Calculated properties

GAM run on In5Sb3Te3 (Pmm2) finished: wavenumber of the lowest-lying optical phonon at the Brillouin zone centre (negative if imaginary) = 23.32 cm⁻¹
LDA run on Mn3V6Ti2Hf (Immm), (001) plane strained biaxially by -3.6% finished: DOS near EF (about ±0.4 eV) = 1.035 states/eV per atom
PBEsol run on InCoIrSc (F-43m) finished: atomic volume = 15 Å^3/atom
r2SCAN+D3(BJ) run on GaAl2P2As (I-4m2), +4.5% biaxial strain in the (001) plane finished: atomic volume = 22 Å^3/atom
WC run on B2 MnNi (Pm-3m) finished: net magnetization = 2.2 μB/atom
HSE06 run on hexagonal diamond Si (P6_3/mmc), (10-10) plane strained biaxially by -1.5% finished: calculated E_gap = 0.7 eV; vs lab value: unstrained Si (4-layer polytype, P63/mmc): band gap 1.2 eV (optical transmission)
PBEsol run on MgCdSi2As4 (I-4) finished: incompressibility = 65 GPa
PBEsol run on Nb2TaMo (Pmmm) finished: incompressibility = 213 GPa